Calculated properties

CdPbSeTe (space group R3m) was studied in DFT-LDA, where its bulk modulus B0 equals 59 GPa.

Within DFT-LDA, ordered Mg0.4Cd0.2Hg0.4Se (space group I-4m2) is found to have a bulk modulus B0 of 54 GPa.

Within SevenNet-0 (machine-learned potential), Ca2Al3As3 (space group P4mm) is found to have a bulk modulus B0 of 51 GPa.

Within SevenNet-l3i5 (machine-learned potential), Al3CuLi2O6 (space group C2/m) is found to have a bulk modulus B0 of 88 GPa.

MoNb5N6 (space group Cmmm) was studied in SevenNet-0 (machine-learned potential), where its bulk modulus B0 equals 307 GPa.

Within PET-OMAD-S (machine-learned potential), ScAs (space group Fm-3m) (on the lattice of ScSb) is found to have a bulk modulus B0 of 37 GPa.

Within optB88-vdW, CuBiTeCl2 (space group Cmcm) is found to have a bulk modulus B0 of 31 GPa.

Within PET-OMat-S (machine-learned potential), AlPtW6 (space group Pm-3) is found to have a bulk modulus B0 of 254 GPa.

Within MACE-MPA-0 (machine-learned potential), Ni3Pt3FeMn (space group P-4m2) is found to have a bulk modulus B0 of 211 GPa.

Within PET-OMat-S (machine-learned potential), NiPdPtSi (space group Pmc2_1) is found to have a bulk modulus B0 of 174 GPa.

Within GGA-PBEsol, ordered Mg0.6Zn0.4O (space group R-3m) is found to have a bulk modulus B0 of 168 GPa.

Within PET-OMat-S (machine-learned potential), Lu2Sc6CN (space group Fm-3m) is found to have a bulk modulus B0 of 78 GPa.

Pd3Li2SSe8 (space group R-3m) was studied in MACE-MPA-0 (machine-learned potential), where its bulk modulus B0 equals 41 GPa.

Ni2ThP2 (space group P4/nmm) was studied in SevenNet-l3i5 (machine-learned potential), where its bulk modulus B0 equals 172 GPa.

Within SevenNet-0 (machine-learned potential), TaHfSi4 (space group Pmma) is found to have a bulk modulus B0 of 156 GPa.

Within GGA-PBEsol, ScLiSn (space group F-43m) is found to have a bulk modulus B0 of 55 GPa.

Within DFT-LDA, NaC (space group I4_1/acd) is found to have a bulk modulus B0 of 37 GPa.

ordered Cd0.5Hg0.5Te (space group P-4m2) was studied in PBE+D3, where its bulk modulus B0 equals 51 GPa.

rock-salt SnS was studied in GGA-PBEsol, where its bulk modulus B0 equals 61 GPa. Experimentally, SnS (Pnma) has a bulk modulus of 38.68 GPa (polycrystal, 97% dense, ultrasonic speeds).

Within DFT-LDA, Ge is found to have a bulk modulus B0 of 73 GPa. Experimentally, it has a bulk modulus of 77 GPa (298 K).

zinc-blende Si0.5Ge0.5 was studied in SevenNet-l3i5 (machine-learned potential), where its bulk modulus B0 equals 79 GPa.

Within MACE-MPA-0 (machine-learned potential), PbCuS2 (space group P4/mmm) is found to have a bulk modulus B0 of 64 GPa.

Ga3InAl2N3As3 (space group P31m) was studied in MACE-MPA-0 (machine-learned potential), where its bulk modulus B0 equals 79 GPa.

WSiC2 (space group P3m1) was studied in PET-OMat-S (machine-learned potential), where its bulk modulus B0 equals 221 GPa.